Calculated properties

Compound  Symmetry  System  Functional  Remark  Result  expt.
PbWSe4 (lead tungsten selenide)  #10  -  rev-vdW-DF2  -  ΔHf -0.23 eV/atom  -
hexagonal lanthana  -  +6.75% shear deformation between [1-100] and [11-20]  PBE0@PBE  doubtful  calculated min. direct gap 6.592 eV  La2O3 (C-form, Ia-3): optical gap = 5.6 eV (film, onset of strong absorption, UV absorption edge)
GeSi  #160  -  r2SCAN meta-GGA  -  volume per atom 21.4 Å³/atom  -
NaCl-type thallium(I) bromide  -  at the lattice parameters of TlCl  PET-MAD-S 1.6 (machine-learned potential)  -  elastic stiffness c11 72.55 GPa; elastic stiffness c12 9.18 GPa; elastic stiffness c44 -0.99 GPa  -
GaMn intermetallic  #221  -  GGA-PBE  not the ground state  magnetization M 0.00 μB/atom  -
N8Si3Zr3  #166  -  PET-OMat-S+D3(BJ) (machine-learned potential)  -  lowest optical-branch frequency at the BZ center (negative for an imaginary mode) 119.8 cm⁻¹  -
Ba3O2Te  I4/mmm  -  SevenNet-0 (machine-learned potential)  -  volume per atom 32.5 Å³/atom  -
Ba2HfZrP4 (barium hafnium zirconium phosphide)  #99  -  GGA-PBEsol  -  volume per atom 27.6 Å³/atom  -
ScInN2 (scandium indium nitride)  #123  -  GW (G0W0 from PBE)  -  calculated energy band gap 1.18 eV  -
B2InN2Sb  #156  under 1.5 GPa  r2SCAN+D3(BJ)  -  volume per atom 11.9 Å³/atom  -
MgAg2 intermetallic  #63  under 8 GPa  PBE+D3(BJ)  -  DOS near EF (about ±0.2 eV) 0.303 states/eV per atom  -
LaInN2 (lanthanum indium nitride)  #123  at the lattice parameters of LaYN2  GGA-PBEsol  -  nearest-neighbor distance averaged over all atoms 2.534 Å; mean distance d_avg of the 6 nearest atoms from the In site 2.535 Å  -
K2MnNiF6 (potassium manganese nickel fluoride)  #160  -  PBE+U  -  ΔHf -2.83 eV/atom  -
Hf2Zr3Se10 (hafnium zirconium selenide)  #12  -  GGA-PBE  -  ρ 7.053 g/cm³; nearest-neighbor distance averaged over all atoms 2.689 Å; cell parameter a 12.64 Å; lattice constant b 5.003 Å; c 12.01 Å; β (conventional cell) 118.3 °  -
TiV2NbO8 (titanium vanadium niobium oxide)  #47  -  GGA-PBEsol  -  magnetization M 0.23 μB/atom  -
Tl3Al intermetallic  #187  -  PW91  -  volume per atom 28.3 Å³/atom  -
yttria (Y2O3)  #11  +0.75% (010) biaxial strain  r2SCAN meta-GGA  -  volume per atom 13.9 Å³/atom  unstrained Y2O3 (Ia-3): volume = 14.91 Å³/atom (diffraction)
Pd5AuSn2 intermetallic  #38  under 8 GPa  SevenNet-0 (machine-learned potential)  -  volume per atom 16.2 Å³/atom  -
Bi2FeAlO6  C2/m  at 4 GPa  AM05  -  volume per atom 10.8 Å³/atom  -
germanium selenide (GeSe)  -  two-dimensional (2D) nanosheet  DFT-LDA  -  ionisation energy 4.62 eV  -
RuPtAgAl intermetallic  #216  -  GGA-PBEsol  -  ΔHf -0.15 eV/atom  -
HfZrO4  Pc  +0.75% uniaxial strain along [001]  GGA-PBEsol  -  energy relative to the unstrained structure 0.305 meV per atom; uniaxial stress σ (positive in tension) 1.452 GPa  -
LuGaAl2O6 (lutetium gallium aluminum oxide)  #146  -  r2SCAN meta-GGA  -  calculated min. direct gap 4.418 eV  -
Ge3N8Si3  #9  -  MACE-MPA-0 (machine-learned potential)  -  volume per atom 11.7 Å³/atom  -
Ta2NbC3 (tantalum niobium carbide)  #38  -  GGA-PBEsol  -  ΔHf -0.24 eV/atom  -
TaNb2VO10 (tantalum niobium vanadium oxide)  #6  under 4 GPa  PBE+U  -  calculated min. direct gap 2.059 eV  -
Ta2NbGe6  C222  -  DFT-LDA  -  DOS near EF (about ±0.2 eV) 0.378 states/eV per atom  -
GeSi3  #42  +2% biaxial strain parallel to (100), zero out-of-plane strain  GGA-PBE  -  energy relative to the unstrained structure 9.576 meV per atom; direction-averaged in-plane stress σip (positive for tension) 3.294 GPa  -
ZrRuSi2 (zirconium ruthenium silicide)  #31  -  PET-OMat-S (machine-learned potential)  -  lowest optical-branch frequency at the BZ center (negative for an imaginary mode) 69.73 cm⁻¹  -
PbSiAs2  R3m  -  rev-vdW-DF2  -  lowest optical-branch frequency at the BZ center (negative for an imaginary mode) 38.67 cm⁻¹  -
MgTlH3 (magnesium thallium hydride)  #221  -  PET-OMAD-S (machine-learned potential)  without LO-TO splitting  ω_max(Γ) 1169 cm⁻¹  -
Ba3ZrTi2O9  Pmm2  -2.4% uniaxial strain along [010], other dimensions held  GGA-PBEsol  -  energy relative to the unstrained structure 8.320 meV per atom; uniaxial stress σ (positive in tension) -8.115 GPa  -